Simulation summary

Q: What does WC give for Sn3SiC4 in P-43m (+2.4% biaxial strain in the (001) plane)?
A: The calculated energy band gap is 1.34 eV.

Task: estimate the PET-OMAD-S (machine-learned potential) result for TiSb in Fm3̄m.
Answer: cell volume per atom 21.0 Å^3/atom
Experiment gives TiSb (P63/mmc) a volume of 22.91 Å³/atom (diffraction).

Q: What does AM05 give for GaSrNO₂ in P4/mmm?
A: The ΔEf is -1.19 eV atom⁻¹.

Task: estimate the PBEsol result for Sn₃HfO₈ in P2/m (in the HfTi₃O₈ lattice).
Answer: conduction-band effective mass 0.32 m₀